crystal & symmetry & system & functional & DFT-LDA atomic volume [Å³/atom] & LDA formation energy [eV atom⁻¹] & LDA max. site moment [μ_B] & experiment \\
\hline
orthorhombic Gd2Pt & Pnma, no. 62 & compare: elements & DFT-LDA & 23.74 & -0.878 & 6.96 & volume = 25.52 Å³/atom (diffraction) \\